formula, space group, case, functional, remark, volume [Å³/atom], experimental value
theta-tantalum(III) nitride, P-6m2, (0001)-plane biaxial strain: -1.2%, DFT-PBE, -, 11, unstrained TaN (P-6m2): volume = 10.78 Å³/atom (diffraction)
fluorite-type Al2Cu, -, (001)-plane biaxial strain: -1%, PET-OMAD-S (machine-learned potential), -, 15, unstrained Al2Cu (I4/mcm): volume = 14.96 Å³/atom (diffraction)
CoPb, Pm-3m, -, DFT (LDA), -, 17, -
thortveitite-type scandium pyrosilicate, -, -, PET-OMAD-S (machine-learned potential), -, 11, volume = 11.47 Å³/atom (diffraction)
caesium platinide, P6_3/mmc, -, DFT-PBEsol, doubtful, 36, -
Li2Cl3, R-3c, -, DFT (LDA), -, 17, -
HfTi3O8, C222, uniaxially strained by -1.2% along [010], DFT (LDA), -, 12, -
WSSe, Cm, -1.6% biaxial strain in the (100) plane, GFN1-xTB (tight binding), -, 17, -